DFT results

At the SCAN level, ordered ZnS<sub>0.5</sub>Se<sub>0.5</sub> (space group Cm, monoclinic) (remark: doubtful: it includes the strain energy of another functional's geometry) shows a ΔH<sub>f</sub> of -0.85 eV atom⁻¹.
According to PET-MAD-S 1.6 (machine-learned potential), ordered Ga<sub>0.75</sub>Al<sub>0.25</sub>N (space group Pm, monoclinic) (-1.5% equibiaxial strain in (001)) has an average volume per atom of 10.9 Å^3/atom.
At the GGA-PBE level, InGaN2 (space group P3m1) shows an average volume per atom of 13.9 Å^3/atom.
According to GGA-PBEsol, ordered Mg<sub>0.5</sub>Cd<sub>0.5</sub>Se (space group I-42d, tetragonal) has a lowest optical phonon frequency at Γ (imaginary shown as negative) of 49.00 1/cm, a mean high-frequency relative permittivity of 5.894 and a long-wavelength index of refraction (isotropic average) of 2.428.
At the MACE-MPA-0+D3(BJ) (machine-learned potential) level, alpha-TiNBr (space group Pmmn, orthorhombic) (uniaxial [001] strain of -4.5%) shows an average volume per atom of 17.4 Å^3/atom. In the lab, unstrained TiNBr (Pmmn) shows a volume of 18.26 Å³/atom (diffraction).
At the GGA-PBEsol level, AuCuSn2 (space group P-3m1) (-2.4% biaxial strain in the (10-10) plane, other dimensions held) shows a theoretical band gap E<sub>g</sub> of 0.00 eV.
At the B3LYP level, tetradymite-type Sb<sub>2</sub>SeTe<sub>2</sub> (space group R-3m, rhombohedral) (uniaxial [11-20] strain of +0.75%) (remark: doubtful: the step to a band edge, which was taken from another method's bands, may not hold here) shows a theoretical band gap E<sub>g</sub> of 0.00 eV. In the lab, unstrained Sb2SeTe2 (R-3m) shows a band gap of 0.34 eV (296 K, optical transmission).
According to GGA-PBEsol, ordered Ga<sub>0.5</sub>Al<sub>0.5</sub> (space group R-3m, rhombohedral) has a mean density of states in a window of roughly ±0.2 eV centred on E<sub>F</sub> of 0.398 states/eV per atom and a mean carrier speed at the Fermi energy of 14.18 10⁵ m/s.